Simulation summary

When cubic Al1 Pt4 Ta1 (space group F-43m) is calculated with mBEEF, the V/N is 15.8 A^3/atom.
We ran DFT-r2SCAN on orthorhombic Hf4 Pt1 Zn1 (space group Cmmm) and found that its V/N is 19.4 A^3/atom.
When TiRuNi2 (space group P4/mmm) is calculated with MACE-MPA-0 (machine-learned potential), the V/N is 12.7 A^3/atom.
When rhombohedral Mg2 S4 Te1 Zn3 (space group R3m) (+1.5% equibiaxial strain in (0001)) is calculated with DFT-PBEsol, the V/N is 22.7 A^3/atom.
We ran DFT-r2SCAN on monoclinic Al2 B1 N3 (space group Cc) (+1% equibiaxial strain in (100)) and found that its V/N is 8.9 A^3/atom.
When Ti6GaSi (space group Pm-3) is calculated with SG4, the V/N is 15.4 A^3/atom.
When trigonal Ga5 In1 P3 Sb3 (space group P3m1) (pressurized to 1 GPa) is calculated with DFT-r2SCAN, the V/N is 25.0 A^3/atom.
When rhombohedral Au3 S1 Se3 Ta1 (space group R3m) is calculated with DFT-HSE06, the V/N is 28.0 A^3/atom.
We ran PET-MAD-S 1.6 (machine-learned potential) on hexagonal Cu1 Ge1 Sr1 (space group P63/mmc) and found that its V/N is 23.3 A^3/atom.
When tetragonal Al4 Mg1 (space group I4/m) is calculated with BLYP, the V/N is 18.5 A^3/atom.
We ran PET-OMat-S (machine-learned potential) on trigonal Te (space group P3121) and found that its V/N is 35.2 A^3/atom. In the lab, it shows a volume of 34.00 Å³/atom (diffraction).
We ran DFT-r2SCAN on orthorhombic Bi1 In4 P1 Sb2 (space group Amm2) and found that its V/N is 33.5 A^3/atom.
When PdSe2 (space group P21/c) (-2% biaxial strain in the (001) plane) is calculated with DFT (LDA), the V/N is 19.5 A^3/atom. Experimentally, unstrained PdSe2 (Pbca) has a volume of 21.20 Å³/atom (diffraction).
When trigonal Cs1 Ga1 H1 Sb1 (space group P3m1) is calculated with PBE0-1/3, the V/N is 28.3 A^3/atom.
We ran DFT-HSE06 on LaSn2 (space group Fd-3m) and found that its V/N is 28.6 A^3/atom.
When NbTi5C6 (space group P-3m1) is calculated with PET-MAD-S 1.6 (machine-learned potential), the V/N is 10.4 A^3/atom.
When tetragonal Al2 Au1 Ba1 Ge1 (space group I4mm) is calculated with DFT-r2SCAN, the V/N is 22.5 A^3/atom.
We ran PET-OMAD-S (machine-learned potential) on rhombohedral Fe1 Si1 (space group R-3m) and found that its V/N is 10.2 A^3/atom.
We ran optB88-vdW on tetragonal Al3 B1 N2 P2 (space group P-4m2) (+1.6% equibiaxial strain in (001)) and found that its V/N is 13.3 A^3/atom.
We ran MACE-MPA-0 (machine-learned potential) on tetragonal Ag2 Be1 Se4 Sn1 (space group I-4) and found that its V/N is 25.0 A^3/atom.
We ran PET-OMAD-S (machine-learned potential) on tetragonal Bi1 Cu1 O1 Se1 (space group P4/nmm) (-1.5% equibiaxial strain in (001)) and found that its V/N is 16.7 A^3/atom.
We ran DFT-PBEsol on tetragonal Mo1 Pt3 (space group I4/mmm) and found that its V/N is 14.9 A^3/atom.
When orthorhombic Cu2 Ir1 Ni1 (space group Pmm2) is calculated with PET-OMat-S (machine-learned potential), the V/N is 12.4 A^3/atom.
We ran r2SCAN-L on tetragonal Hf5 Ni3 (space group P4/mmm) and found that its V/N is 17.4 A^3/atom.